Simulation summary

formula	space group	theory	average volume per atom [Å³/atom]	experimental value
Fe3Si (triiron silicide)	Immm, no. 71	DFT (r2SCAN)	11.5	Fe3Si (Fm-3m): volume = 11.34 Å³/atom (diffraction)
Tb3Rh3Ga8	Immm	DFT (r2SCAN)	17.8	-
AlLaMg	Imma, no. 74	DFT (r2SCAN)	24.8	-
Na3CrRh2Se6	C2/m	DFT (r2SCAN)	20.5	-
AcO12Sb5	R-3m, no. 166	DFT (r2SCAN)	14.7	-
K5BrO6	C2/m	DFT (r2SCAN)	16.6	-
C2K2N2Re3Se5	P21/c, no. 14	DFT (r2SCAN)	24.0	volume = 23.56 Å³/atom (293 K, diffraction)
Zr2Co2Sn	Cmmm	DFT (r2SCAN)	17.7	-
C8H5NO2	P-1, no. 2	r2SCAN+rVV10	9.8	volume = 10.58 Å³/atom (296 K, diffraction)
AsS2SeSn4	P2/m, no. 10	r2SCAN+rVV10	24.4	-
Zn3Sb2 (trizinc diantimonide)	C2/m, no. 12	r2SCAN+rVV10	24.7	-
C14H10ClN3S	P-1	r2SCAN+rVV10	11.3	-
AsO4Pd	Cm, no. 8	DFT (r2SCAN)	11.0	-
O6Ta2V	P-31m, no. 162	r2SCAN+U	11.8	O6Ta2V (P42/mnm): volume = 11.05 Å³/atom (diffraction)
cesium-intercalated graphite (CsC8)	P6222, no. 180	DFT (r2SCAN)	14.1	-
AuFrSe3U	Cmcm, no. 63	r2SCAN+rVV10	30.4	-
Sn2GeTe3	Pm	r2SCAN+rVV10	30.7	-
MnPt2Sr2	Immm, no. 71	DFT (r2SCAN)	24.0	-
AgBr5KPu	C2/c, no. 15	r2SCAN+U	36.5	-
BiMg2Na3O6	C2/m, no. 12	DFT (r2SCAN)	11.5	-
PrSe6Tl3Y2	C2/m, no. 12	r2SCAN+rVV10	29.3	-
Ce2Se6Tl3Zr	C2/m, no. 12	r2SCAN+rVV10	29.1	-
LaMgY14	Amm2, no. 38	DFT (r2SCAN)	33.1	-
BaF5Y	P21/m, no. 11	DFT (r2SCAN)	16.3	-